Formula  Symmetry  System  Theory  Result  lab value
gamma-silicon nitride  Fd-3m, no. 227  -  vdW-DF3-opt2  formation energy from the elements -1.13 eV/atom  formation enthalpy = -776 kJ/mol (powder, oxide melt drop solution calorimetry)
zinc arsenide (Zn3As2)  P4_2/nmc, no. 137  -  RPBE  length of lattice vector a 8.544 Å; unit-cell parameter c 12.051 Å  a = 8.316, c = 11.76 Å (Zn3P2 type)
wurtzite GaN  P63mc  -  PBE+D3  formation energy from the elements -0.54 eV/atom  formation enthalpy = -100 kJ/mol
potassium tetraborate (K2B4O7)  P-1, no. 2  -  SCAN  length of lattice vector a 6.478 Å; cell length b 9.548 Å; unit-cell parameter c 10.369 Å; interaxial angle alpha 89.36 deg; β 77.29 deg; γ 78.73 deg  -
OsSb2  Pnnm  on the r2SCAN structure  HISS  computed smallest direct gap 1.70 eV  -
Cu2La  P6/mmm, no. 191  -  rVV10  average volume per atom 21.3 Å³/atom  volume = 20.76 Å³/atom (diffraction)
Ta5Ge3  I4/mcm  -  vdW-DF-cx  average volume per atom 16.3 Å³/atom  -
La4FeSb2S10  Pbcm  -  revPBE  formation energy from the elements -1.33 eV/atom  -